r²SCAN predicts that La3YV4O16 (C222) (T = 600 K) has a frequency below which heat is carried (50%) of 60 cm-1 and a frequency below which heat is carried (90%) of 173 cm-1.
r2SCAN+rVV10 predicts that Ba2SnSe3F2 (Pnma) has a volume of 25.3 Å³ per atom. In the lab, it shows a volume of 25.42 Å³/atom (diffraction).
PBEsol + spin-orbit coupling predicts that Th2Pd (I4/mcm) has a superconducting gap of 0.32 meV, a gap spread of 24 %, a London penetration depth of 77 nm, a coherence length of 120 nm, a Sommerfeld coefficient with phonon enhancement of 14 mJ/(K² mol of formula units) and a states of both spins at Fermi level of 1.16 per eV per atom.
r²SCAN gives Li4Ta3NbO12 (R3) (remark: signs depend on the cell's orientation) a second-harmonic coefficient (d33) of 16.4 pm/V, a second-harmonic coefficient (d31) of 3.45 pm/V, a second-harmonic coefficient (d11) of -0.22 pm/V and a second-harmonic coefficient (d22) of 0.17 pm/V.
r²SCAN predicts that Sr2GdBiO6 (P21/c) (T = 600 K) has a lattice thermal conductivity within one 100 nm grain (a) of 1.5 W/(m K), a lattice thermal conductivity within one 100 nm grain (b) of 1.5 W/(m K) and a lattice thermal conductivity within one 100 nm grain (c) of 1.5 W/(m K).
HSE06 + spin-orbit coupling gives electrons in Zn2Sn3O8 (C2/m) a Seebeck coefficient at 300 K (doping 1e+18 per cm³) of -322 μV/K, a Seebeck coefficient at 300 K (doping 1e+19 per cm³) of -142 μV/K and a Seebeck coefficient at 300 K (doping 1e+20 per cm³) of -38 μV/K.
r²SCAN predicts that KH3F4 (R-3c) has a vibrational free energy (50 K) of 132 meV/atom, a vibrational free energy (100 K) of 129 meV/atom, a vibrational free energy (200 K) of 115 meV/atom, a vibrational free energy (298 K) of 94 meV/atom, a vibrational free energy (600 K) of 1 meV/atom and a vibrational free energy (1000 K) of -170 meV/atom.
r2SCAN+U predicts that BiMn3(BO3)4 (C2) has a mean phonon frequency (Bi) of 96 cm-1, a mean phonon frequency (Mn) of 278 cm-1, a mean phonon frequency (B) of 879 cm-1 and a mean phonon frequency (O) of 496 cm-1.
r²SCAN gives KHSeO3 (P-1) (remark: without LO-TO splitting) a top optical phonon of 3119 cm⁻¹.
r2SCAN + spin-orbit coupling predicts that electrons in BaSrAg2P2 (P-3m1) (remark: The undoped crystal's own electrons and holes change the coefficient by 10 μV/K or more up to 10¹⁹ per cm³ at 600 K and up to 10²⁰ at 900 K, and the second set's often at heavier doping and lower temperature too. Those values, of which some even have their sign reversed, hang on the gap, and on giving electrons and holes the same relaxation time. r2SCAN usually makes a gap too narrow. HSE06 gives these bands a gap of 0.72 eV) has a Seebeck coefficient at 300 K (doping 1e+18 per cm³) of -630 μV/K, a Seebeck coefficient at 300 K (doping 1e+19 per cm³) of -433 μV/K, a Seebeck coefficient at 300 K (doping 1e+20 per cm³) of -235 μV/K and a Seebeck coefficient at 300 K (doping 1e+21 per cm³) of -59 μV/K.
r²SCAN predicts that CsKNi(CN)4 (C2/c) has a highest phonon frequency of 2194 cm-1, a mean phonon frequency of 474 cm-1, a Debye temperature of the mean phonon frequency of 909 K, a widest phonon gap of 1585 cm-1, a zero point energy of 88.2 meV/atom and an isochoric specific heat at 298 K of 0.620 J/(g K).
HSE06 + spin-orbit coupling gives AgInTe2 (I-42d) a undoped Seebeck coefficient (600 K) of -444 μV/K and a undoped Seebeck coefficient (900 K) of -287 μV/K.
r²SCAN predicts that La2P3N7 (C2/c) has an energy above hull of 0.0 meV/atom, a cohesive energy of 5.55 eV/atom and a density of 5.23 g/cm³.
PBEsol on HSE06 bands + spin-orbit coupling predicts that holes in chalcopyrite ZnSiP2 (remark: The power factor isn't converged with the carriers' mesh of wavevectors) has a drift mobility at 300 K of 400 cm²/(V s), a weighted mobility at 300 K of 140 cm²/(V s), a diffusion coefficient at 300 K of 10 cm²/s, a momentum relaxation time at 300 K of 110 fs, an acoustic branches share of resistance to nearest 5 percent of 10 and a conductivity mass at 300 K of 0.50 m_e.
r²SCAN gives alpha-Sc a thermal pressure at 300 K (a) of 1.8 MPa/K, a thermal pressure at 300 K (b) of 1.8 MPa/K and a thermal pressure at 300 K (c) of 1.4 MPa/K.
r²SCAN gives BaHfSi3O9 (P-6c2) a nearest neighbours (Si–O) of 1.61 Å, a nearest neighbours (Hf–O) of 2.07 Å and a nearest neighbours (Ba–O) of 2.78 Å.